Calculated properties

TM gives C2 Sc3 Y3 [C2/m, #12] (C2/m chemical order, 50% hetero-pairs) a computed E<sub>g</sub> of 0.00 eV.
r²SCAN gives Ag3 F7 Zr1 [R3m, #160] a computed E<sub>g</sub> of 1.83 eV.
HSE06 gives Ag1 Au1 Ca1 Ge1 S4 [C2, #5] a computed E<sub>g</sub> of 1.31 eV.
HSE06 predicts that As3 Ga4 N1 [P3m1, #156] (using the Ga<sub>4</sub>NP<sub>3</sub> cell parameters) has a computed E<sub>g</sub> of 0.00 eV.
AM05 predicts that TaVS5 [P-1] has a computed E<sub>g</sub> of 0.00 eV.
SCAN predicts that tetragonal indium monotelluride (+0.8% strain applied along the [001] axis) has a computed E<sub>g</sub> of 0.16 eV. Experiment gives unstrained InTe (tetragonal TlSe-type, I4/mcm) a band gap of 0.4 eV (77 K, scanning tunnelling spectroscopy).
mTASK predicts that Cl6 Sn1 Zn1 [P312, #149] has a computed E<sub>g</sub> of 2.75 eV.
RS-DDH gives Ag2VPO6 [C2/m] a computed E<sub>g</sub> of 3.77 eV.
HSE06 gives CaBiAsO6 [P312] a computed E<sub>g</sub> of 3.40 eV.
mBJ gives Ca4 Ge1 Mg4 Si3 [I4mm, #107] ((001)-plane biaxial strain: +1%) a computed E<sub>g</sub> of 0.25 eV.
HSE06 predicts that ε-indium(III) sulfide (+1% strain along the [11-20] axis, no transverse cell relaxation) has a computed E<sub>g</sub> of 1.39 eV. As measured, unstrained In2S3 (I41/amd) has a band gap of 2.12 eV (powder, optical characterisation).
r²SCAN gives potassium hexafluoropalladate(IV) [Fm-3m, #225] a computed E<sub>g</sub> of 2.63 eV.
r²SCAN predicts that Li2SiS3 [Cmc21] has a computed E<sub>g</sub> of 3.49 eV.
r2SCAN+D3(BJ) predicts that C<sub>18</sub>H<sub>18</sub>Cl<sub>2</sub>N<sub>2</sub>O<sub>2</sub> [P-1, #2] (biaxially strained by -3% in the (010) plane, cell otherwise fixed) has a computed E<sub>g</sub> of 2.88 eV.
HSE06 gives lithium zinc arsenide [P6<sub>3</sub>mc, #186] a computed E<sub>g</sub> of 1.38 eV. As measured, LiZnAs (F-43m) has a band gap of 1.51 eV.
HSE06 gives CrGaB2O6 [R-3] (spins 120° spiral) a computed E<sub>g</sub> of 5.21 eV.
optB88-vdW+SOC predicts that Mg5 Mn1 S6 [C2/m, #12] has a computed E<sub>g</sub> of 1.11 eV.
PBEsol predicts that Cd2 Mg4 S5 Se1 [P3m1, #156] has a computed E<sub>g</sub> of 1.26 eV.
PBEsol gives Ag1 Mn1 Te2 Tl1 [F222, #22] (at 1 GPa) a computed E<sub>g</sub> of 0.37 eV.
r²SCAN predicts that Al2 C2 Cr3 Mo1 [P3m1, #156] ((10-10)-plane biaxial strain: +0.5%) has a computed E<sub>g</sub> of 0.00 eV.
HSE06 predicts that Ca2 O3 Zn1 [P-3m1, #164] (using the Ca<sub>2</sub>CdO<sub>3</sub> cell parameters) has a computed E<sub>g</sub> of 4.00 eV.
HSE06 gives Li3 Se4 Ta1 [I-42m, #121] a computed E<sub>g</sub> of 3.17 eV.
MS0 predicts that C2 Ta1 Ti3 V2 [Pmm2, #25] has a computed E<sub>g</sub> of 0.00 eV.
GW (G₀W₀@HSE06) gives Pt1 S3 Se1 Zr1 [Pm, #6] a computed E<sub>g</sub> of 1.83 eV.